DFT results

1. Fe2Sb3O7 (Cmc21): PBE+U cell volume per atom 14 Å³ per atom
2. CoTa (Pm-3m, #221): PBE (remark: not the ground state) average DOS within approximately ±0.2 eV of the Fermi level 0.662 states/eV per atom, mean Fermi velocity ⟨vF⟩ 3.156 10⁵ m/s, near-EF spin polarization 22.45 %, Voigt–Reuss–Hill shear modulus 76.63 GPa, aggregate Young's modulus Y (VRH) 205.2 GPa, elastic modulus C11 305.9 GPa
3. SrTi2SnO6 (P4/mmm): PBEsol formation enthalpy -2.8 eV per atom
4. ordered Ge0.25Si0.75O2 (C2, #5), +1% biaxial strain in the (100) plane: PET-OMat-S+D3(BJ) (machine-learned potential) E(ε) − E(0) 0.408 meV atom⁻¹, avg. in-plane stress (+ = tension) 0.448 GPa
5. LiBr (Fm-3m, #225), on the lattice of LiCl: GW (G0W0@PBE) calculated electronic band gap 7.8 eV [experiment: unstrained LiBr (rock salt, Fm-3m): band gap 7.6 eV (mostly low-temperature values)]
6. PtMg2Li (Fm-3m, #225): PBE elastic modulus C44 55.44 GPa, polycrystalline Poisson's ratio ν (Hill average) 0.283, longitudinal wave speed cL in a polycrystal 4.411 km/s, polycrystalline shear wave velocity 2.428 km/s, Debye characteristic temperature from elastic data 315.0 K
7. MoTiN2 (P-6m2, #187), +0.8% biaxial strain in the (0001) plane: LDA average DOS within approximately ±0.2 eV of the Fermi level 0.377 states/eV per atom, mean Fermi velocity ⟨vF⟩ 2.094 10⁵ m/s, E(ε) − E(0) 3.111 meV atom⁻¹, avg. in-plane stress (+ = tension) 6.244 GPa
8. ordered W0.25Mo0.75O3 (Pm, #6), +2.4% uniaxial strain along [100]: HSE06@PBE calculated electronic band gap 3.4 eV
9. ordered InTe0.5Se0.5 (R3m, #160), at 8 GPa: LDA cell volume per atom 26 Å³ per atom
10. HfSi2GeO8 (P-1, #2): LDA (remark: doubtful: it includes the strain energy of another functional's geometry) formation enthalpy -2.9 eV per atom
11. SnTiSe2S2, 2D form, on the lattice of ZrSnSe2S2: PBE ⟨dNN⟩ 2.514 Å, vertical distance between the top and bottom atoms 2.966 Å, avg. NN distance at the Ti site (6 neighbors) 2.559 Å
12. ordered Ta0.4Nb0.6P (Immm, #71): r2SCAN crystallographic density Dx 8.076 g/cc, ⟨dNN⟩ 2.470 Å, cell length a 3.525 Å, lattice parameter b 4.981 Å, lattice parameter c 18.63 Å, avg. NN distance at the P site (6 neighbors) 2.551 Å
13. orthorhombic NiGe (Pnma): r2SCAN cell volume per atom 13 Å³ per atom [experiment: volume 13.40 Å³/atom (diffraction)]
14. Mg5ZnSe6 (R3): SevenNet-l3i5 (machine-learned potential) Voigt–Reuss–Hill shear modulus 17.50 GPa, aggregate Young's modulus Y (VRH) 46.62 GPa, elastic modulus C11 71.35 GPa, elastic modulus C12 37.13 GPa, elastic modulus C13 30.88 GPa, elastic modulus C33 75.22 GPa
15. RbGaO2 (Fd-3m), -1% biaxial strain in the (001) plane: PBEsol E(ε) − E(0) 0.504 meV atom⁻¹
16. IrNiGe2 (Pmn21), +2% biaxial strain in the (001) plane: PET-OMAD-S (machine-learned potential) cell volume per atom 15 Å³ per atom